{"compound": "(P3N3Br6)(Br2)", "space_group": "#8", "method": "r2SCAN+D4", "volume [Å³/atom]": 29.0}
{"compound": "CaLaV2O6", "space_group": "Imm2", "method": "r2SCAN meta-GGA", "ΔE_f [eV per atom]": -3.16}
{"compound": "BaNi(CO3)2", "space_group": "#148", "method": "r2SCAN meta-GGA", "magnetization M [μ_B/atom]": 0.00}
{"compound": "RhPtBi3Sb", "space_group": "C2/m", "method": "r2SCAN meta-GGA", "shear modulus [GPa]": 14, "Young's modulus of elasticity [GPa]": 38}
{"compound": "SbNH3Cl7", "space_group": "#1", "method": "r2SCAN+D4", "calculated density [g/cm3]": 2.60, "energy relative to competing phases [meV/atom]": 74}
{"compound": "CaHfN2", "space_group": "#194", "method": "HSE06 hybrid DFT", "theoretical energy gap [eV]": 1.68}
{"compound": "NiTeO4", "space_group": "P21212", "method": "r2SCAN+U", "calculated density [g/cm3]": 6.44, "energy relative to competing phases [meV/atom]": 69}
{"compound": "ZrTi", "space_group": "#187", "method": "r2SCAN meta-GGA", "magnetization M [μ_B/atom]": 0.00}
{"compound": "NdAgPb", "space_group": "#186", "method": "DFT (PBE)", "calculated density [g/cm3]": 9.49, "energy relative to competing phases [meV/atom]": -69, "total DOS at the Fermi energy [per eV per atom]": 0.16}
{"compound": "TlMgBr3", "space_group": "#194", "method": "r2SCAN meta-GGA", "volume [Å³/atom]": 30.2}
{"compound": "BeGa2SiP4", "space_group": "I-42m", "method": "HSE06 hybrid DFT", "theoretical energy gap [eV]": 2.05}
{"compound": "Si2P2S", "space_group": "#9", "method": "HSEsol", "theoretical energy gap [eV]": 2.35}
{"compound": "KV2O4", "space_group": "#11", "method": "r2SCAN+U", "theoretical energy gap [eV]": 0.47}
{"compound": "FeO(OH)·2H2O", "space_group": "#4", "method": "r2SCAN+rVV10", "ΔE_f [eV per atom]": -1.18}
{"compound": "Sc4Ta3N5", "space_group": "P-3m1", "method": "r2SCAN meta-GGA", "ΔE_f [eV per atom]": -1.70}
{"compound": "NaFeCoAs2", "space_group": "#59", "method": "r2SCAN meta-GGA", "largest atomic magnetic moment [Bohr magnetons]": 2.79, "saturation magnetization [T]": 0.00, "absolute spin polarisation at the Fermi level [%]": 0.0, "ferromagnetic stabilization energy relative to the lowest competing magnetic order [meV per magnetic atom]": -251}
{"compound": "Ba2YHO3", "space_group": "#129", "method": "HSE06 hybrid DFT", "theoretical smallest direct band-gap energy E_g,dir [eV]": 4.63}
{"compound": "(H3O)H2SO4(HSO4)·H2O", "space_group": "#1", "system": "spin polarization neglected", "method": "r2SCAN meta-GGA", "theoretical smallest direct band-gap energy E_g,dir [eV]": 6.38}
{"compound": "Ba4Cu3SnO9", "space_group": "#223", "method": "HSE06 hybrid DFT", "theoretical smallest direct band-gap energy E_g,dir [eV]": 2.76}
{"compound": "CaSnN2", "space_group": "R-3m", "method": "r2SCANh", "theoretical smallest direct band-gap energy E_g,dir [eV]": 2.92, "calculated density [g/cm3]": 5.99, "energy relative to competing phases [meV/atom]": -82, "experiment": "band gap 2.3 eV (UV-vis diffuse reflectance)"}
{"compound": "ZrTc2(0001) surface", "space_group": "#194", "method": "r2SCAN meta-GGA", "surface energy [J/m²]": 2.64}
{"compound": "KBe2(BO3)Cl2", "space_group": "#155", "method": "r2SCAN+rVV10", "calculated density [g/cm3]": 2.13, "cohesive energy (E_coh) [eV per atom]": 5.50}
{"compound": "Lu2Ni9Zn8", "space_group": "R-3m", "method": "r2SCAN meta-GGA", "volume [Å³/atom]": 13.3}
{"compound": "K2TlPaTe4", "space_group": "#121", "method": "r2SCAN+rVV10", "energy relative to competing phases [meV/atom]": 193}